At the PET-OMat-S+D3(BJ) (machine-learned potential) level, a (11-20) slab of GdLaO3 [P3m1] (film 3.8 angstroms in thickness) shows a specific surface energy of 1.17 J/m².
At the HSE06@PBE level, Hf2P2S [P-3m1] shows a theoretical electronic band gap of 0.58 eV.
At the PBE level, a (100) slab of TaWN2 [Imm2] (film 4.4 angstroms in thickness) shows an E_vac − EF of 4.06 eV.
At the PET-OMat-S (machine-learned potential) level, diamond-cubic Ge [Fd-3m] shows an atomic volume of 24.0 A^3/atom. In the lab, it shows a volume of 22.63 Å³/atom (diffraction).
According to PBEsol, an In_Ge center in ordered Ge0.5Si0.5C [P-4m2] (1-in-8 replacement) (remark: doubtful: it includes the strain energy of another functional's geometry) has an energy of substitution of 2.77 eV.
At the rev-vdW-DF2 level, a freestanding sheet of GeBi2Te4 [R-3m] (2-layer-thick film) shows an average nearest-neighbor distance of 3.040 Å, a vertical height h between the lowest and highest atoms of 24.98 Å and a mean layer spacing of 13.93 Å.
At the PBE level, an O_i[0] center in NbMoAl6 [P4/mmm] (32-atom supercell) shows a max. displacement of host atoms of 0.151 Å.
According to PBE, Ti3Co3SiGe2 [P-6] has a ΔEf of -0.66 eV per atom.
At the PBEsol level, InGaO3 [R-3] shows a ΔEf of -1.79 eV per atom.
According to r2SCAN, Na3TlTe3 [Pm-3m] (remark: doubtful) has a density of states within about 0.4 eV of the Fermi energy of 0.432 states/eV per atom.
At the PET-MAD-S 1.6 (machine-learned potential) level, a P_Ge center in ordered Si0.5Ge0.5 [P3m1] (1-in-18 replacement) shows an energy of substitution of 0.05 eV.
According to r2SCAN, a Bi_Si center (site 2 of 2) in ordered Si0.75Ge0.25O2 [Cmmm] (1-in-6 replacement) (remark: doubtful) has an energy of substitution of 8.66 eV.
At the PBEsol level, La4ScIn3O12 [P-1] shows a ΔEf of -2.87 eV per atom.
According to PBEsol, a Si_Ga center (site 3 of 4) in InGa4AlSb6 [P3m1] (1-in-12 replacement) has a theoretical HOMO-LUMO energy gap ΔEHL of 0.000 eV.
According to PBEsol, Al2B2PN3 [Fmm2] has a ΔEf of -0.62 eV per atom.
At the PBEsol level, In substituting for Zn in CuZn [R-3m] (1 in 16) shows an a-axis length of 2.637 Å, a lattice constant c of 12.57 Å, a ⟨dNN⟩ (dopant site, 12-fold coordination) of 2.684 Å and an atomic volume change ΔΩ/Ω0 of 2.135 %.
According to PBEsol+D4, a freestanding sheet of ordered In0.5Ga0.5Te [P6_3mc] (3-layer-thick film) has an electron effective mass m* of 0.27 mₑ.
At the LDA level, Y3Sc2InP6 [P3m1] shows a density of states within about 0.4 eV of the Fermi energy of 0.177 states/eV per atom.
According to optB86b-vdW, a freestanding sheet of ordered GaTe0.5Se0.5 [P-3m1] (2-layer-thick film) has a hole effective mass (harmonic mean over directions) of 1.070 mₑ.
At the PET-OMat-S (machine-learned potential) level, a Nb_Mo center in TaMoSe3Te [P3m1] (1-in-4 replacement) (remark: doubtful: it includes the strain energy of another functional's geometry) shows an energy of substitution of -0.62 eV.
At the PBE level, a (10-10) slab of NiPt [R-3m] (film 6.3 angstroms in thickness) shows a specific surface energy of 1.90 J/m².
According to PBEsol, a (001) slab of ordered Zr0.2Ti0.8N [Immm] (film 22.8 angstroms in thickness) has a specific surface energy of 2.92 J/m².
According to LDA, a freestanding sheet of Cd2SbPO6 (remark: doubtful) has an electron affinity of 6.14 eV.
At the PBEsol level, a (0001) slab of ilmenite-type MnNiO3 [R-3] (film 9.1 angstroms in thickness) (remark: not the ground state; doubtful) shows a maximum spin magnetic moment on a single atom of 2.832 μB.
According to revPBE, a (110) film of Ti2HgSn (about 7 Å thick ({101} on the underlying tetragonal axes), with Pb for the outermost Hg) has a theoretical electronic band gap of 0.00 eV.
According to PBE, a V_C[0] center (site 2 of 3) in Hf3W3C5 [Cm] (33-atom supercell, elemental reference states) (remark: doubtful: it includes the strain energy of another functional's geometry) has an E_f of 1.20 eV.
At the PBE level, MnNiSeTe [P3m1] (remark: doubtful) shows a ΔEf of -0.20 eV per atom.
According to PBE, a (010) slab of ZrPtGe2 [Pmn2_1] (film 12.5 angstroms in thickness) has an E_vac − EF of 3.78 eV.
At the HSE03 level, a film with its surfaces parallel to the (110) planes of LiI (about 10 Å thick, with silver in place of the outermost lithium) shows an electron affinity of 3.74 eV.
At the PBEsol level, a neutral Cu-on-Si antisite in Cu2ZnSiSe4 [I-4] (32-atom cell) shows an average outward breathing displacement of the defect's nearest neighbours of 0.024 Å and a max. displacement of host atoms of 0.096 Å.
At the r2SCAN+D3(BJ)-ATM level, ordered MoS1.75Se0.25 [Cm] (remark: doubtful: it includes the strain energy of another functional's geometry) shows a ΔEf of -1.02 eV per atom.
According to LDA, a freestanding sheet of ZrTiP2Cl2 [Pmm2] (2-layer-thick film) (remark: doubtful) has an E_vac − EF of 5.78 eV.